Calculated properties

| Crystal | Symmetry | System | Theory | Calculated band gap [eV] | lab value |
|---|---|---|---|---|---|
| Nb1 Pd8 V3 | C2/m, monoclinic | - | HSE06 hybrid DFT | 0.0 | - |
| Ga2 Pd1 S4 | C2/m, monoclinic | - | HSE06 hybrid DFT | 0.0 | - |
| B2 O6 Pt1 Sr1 | R-3, rhombohedral | external pressure of 6 GPa | DFT-LDA | 2.3 | - |
| AlInN2 | P-4m2 | +3% uniaxial strain along [100] | HSE06 hybrid DFT | 2.1 | Al0.5In0.5N (alloy, wurtzite, P63mc): optical gap 2.56 eV (film, sputtered on sapphire, degenerate n-type 10^20-10^21 cm-3, Burstein-Moss shifted) |
| LiSrAs | P4/nmm | - | HSE06 hybrid DFT | 1.5 | - |
| Au3 Nb1 Se1 Te3 | R3m, rhombohedral | - | HSE06 hybrid DFT | 1.6 | - |
| Ca2 S3 Sr1 | P-3m1, trigonal | fixed SrCa2Se3 cell | HSE06 hybrid DFT | 3.6 | - |
| ordered InSbS1.5Se1.5 | R3m, rhombohedral | fixed Bi2Sb2S3Se3 cell | r2SCAN meta-GGA | 1.0 | - |
| F6 K1 Ru1 | R-3, rhombohedral | - | HSE06 hybrid DFT | 3.9 | - |
| Al1 Nb2 W3 | R-3m, rhombohedral | - | HSE06 hybrid DFT | 0.0 | - |
| Sb2 Se2 Te1 | R3m, rhombohedral | -3% strain along [0001], no Poisson relaxation | r2SCANh | 0.6 | - |
| Ga1 Li2 Mg2 O6 Tl1 | C2, monoclinic | +0.75% (001) biaxial strain | DD-r2SCANH | 4.1 | - |
| ordered Ga0.25Al0.75N | R-3m, rhombohedral | -2% (0001) biaxial strain | HSE06 hybrid DFT | 4.7 | Ga0.25Al0.75N (alloy, wurtzite, P63mc): band gap 5.25 eV (film, 300 K, deep-UV photoluminescence) |
| ordered SnSe1.5Te0.5 | P3m1, trigonal | - | r2SCAN+D3(BJ) | 0.0 | - |
| HgGa4P4Se | R3m | - | HSE06 hybrid DFT | 1.7 | - |
| Al1 B1 N1 Sb1 | Pmm2, orthorhombic | - | DFT-LDA | 0.0 | - |
| O4 Si1 Ti1 | F-43m, cubic | +1.5% (001) biaxial strain | PBE0 | 6.4 | - |
| beta-Ti3Au | Pm-3n, cubic | - | HISS+SOC | 0.0 | band gap 0 eV (A15, a metal, no gap) |
| Bi1 Cl1 O2 Sn1 | I4mm, tetragonal | fixed SnBiO2Br cell | HSE06 hybrid DFT | 2.6 | - |
| ordered ScSi0.5Ge0.5Se3 | R3, rhombohedral | -3% (0001) biaxial strain | HSE06+D3(BJ) | 1.5 | - |
| NbGe2 | P6222 | - | DFT (PBEsol) | 0.0 | band gap 0 eV (a metal, no gap) |
| As1 Ga1 | P42/mnm, tetragonal | (001) biaxial strain, ε∥ = +3.6%, ε⊥ = 0 | SCAN+rVV10 | 0.2 | unstrained As1 Ga1 (phase not stated): band gap 1.42 eV (298 K, direct, intrinsic) |
| InAl2P3 | P3m1 | at 3 GPa | HSE03 | 1.7 | - |
| Pt1 S6 Sn1 Zr1 | P3m1, trigonal | [1-100]–[0001] shear strain: +1.5% | rev-vdW-DF2 | 0.5 | - |